Simulation summary

When tetragonal Ni4Zn2AlGe (P4/mmm) is calculated with DFT (r2SCAN), the theoretical band gap is 0.0 eV.
When orthorhombic AgAlSeS (Pna2_1) is calculated with hybrid DFT (HSE06), the theoretical band gap is 2.9 eV.
When rhombohedral potassium hexafluorovanadate(V) (R-3) is calculated with hybrid DFT (HSE06), the theoretical band gap is 5.0 eV.
When triclinic NiAlO(AsO4) (P-1) is calculated with r2SCAN+U, the theoretical band gap is 3.4 eV.
We ran DFT (r2SCAN) on orthorhombic LiMgOF (Pnma) and found that its theoretical band gap is 4.8 eV.
When Li2MgHfO4 (P2/c) is calculated with hybrid DFT (HSE06), the theoretical band gap is 6.5 eV.
When trigonal Sr3Nb6F20 (P-3c1) is calculated with DD-r2SCANH with spin-orbit coupling, the theoretical band gap is 3.5 eV.
We ran hybrid DFT (HSE06) on pyrochlore Pb2Os2O7 and found that its theoretical band gap is 0.2 eV.
We ran DFT (r2SCAN) on Ta2Pd (P4/nmm) and found that its theoretical band gap is 0.0 eV.
We ran DFT-PBEsol on hexagonal CoPt2 (P6_3mc) and found that its theoretical band gap is 0.0 eV.
We ran DFT (r2SCAN) on Sc2WAl3 (Cmcm) and found that its theoretical band gap is 0.0 eV.
We ran hybrid DFT (HSE06) on monoclinic Zn2Al2Se5 (P2_1) and found that its theoretical band gap is 2.9 eV.
We ran r2SCAN+rVV10 on CsIr2P2 (I4/mmm) and found that its theoretical band gap is 0.0 eV.
When monoclinic Mg2CdBe2Te5 (P2_1) is calculated with an optimally tuned hybrid with spin-orbit coupling, the theoretical band gap is 3.4 eV.
We ran HSE06+D3 on tetragonal Ba2Sr2Cu2MgScO5TeSeF (P4/nmm) and found that its theoretical band gap is 2.5 eV.
When Ba4Al6O12(O2) (Fmm2) is calculated with DD-r2SCANH with spin-orbit coupling, the theoretical band gap is 6.3 eV.
When rhombohedral Ta2Mo2O11 (R-3m) is calculated with DD-r2SCANH with spin-orbit coupling, the theoretical band gap is 4.9 eV.
When tetragonal FeGaCrO4 (P4_122) is calculated with r2SCAN+U, the theoretical band gap is 2.1 eV.
We ran hybrid DFT (HSE06) on eulytine (bismuth orthosilicate) and found that its theoretical band gap is 5.3 eV. Experiment gives it an optical gap of 4.35 eV (single crystal, transmission cut-off wavelength).
When triclinic La12CuIr5O36 (P-1) is calculated with hybrid DFT (HSE06), the theoretical band gap is 0.0 eV.
We ran B3LYP on Sn12Ge11TeO48 (P2/m) and found that its theoretical band gap is 1.7 eV.
We ran hybrid DFT (HSE06) on orthorhombic LuWN3 (Pbcn) and found that its theoretical band gap is 3.1 eV.
When orthorhombic TaSi38BC40 (Pmm2) is calculated with r2SCAN+rVV10, the theoretical band gap is 1.7 eV.
We ran hybrid DFT (HSE06) on trigonal Al2Cr4O9 (P321) and found that its theoretical band gap is 4.7 eV.
When triclinic Sr16Bi7PdPtSc7O48 (P1) is calculated with r2SCANh, the theoretical band gap is 1.7 eV.
We ran hybrid DFT (HSE06) on orthorhombic Rb2ZnSnO4 (C222_1) and found that its theoretical band gap is 3.6 eV.
When orthorhombic Li6InN3 (Pnma) is calculated with G0W0 with spin-orbit coupling, the theoretical band gap is 3.0 eV.
We ran hybrid DFT (HSE06) on monoclinic Ca15Eu(O2)16 (C2) and found that its theoretical band gap is 2.1 eV.
When rhombohedral TlDyS2 (R-3m) is calculated with hybrid DFT (HSE06) (remark: 4f levels left out), the theoretical band gap is 2.0 eV.
When rhombohedral aluminum sulfide (R-3c) is calculated with hybrid DFT (HSE06), the theoretical band gap is 3.4 eV. Measurements on Al2S3 (P61) find a band gap of 4.1 eV.
When monoclinic BaSr3In2O6Cl2 (Pm) is calculated with hybrid DFT (HSE06), the theoretical band gap is 3.1 eV.
We ran DFT (r2SCAN) on orthorhombic zinc oxide (Cmmm) and found that its theoretical band gap is 1.0 eV. As measured, ZnO (hexagonal) has a band gap of 3.3 eV (298 K, direct, approximate).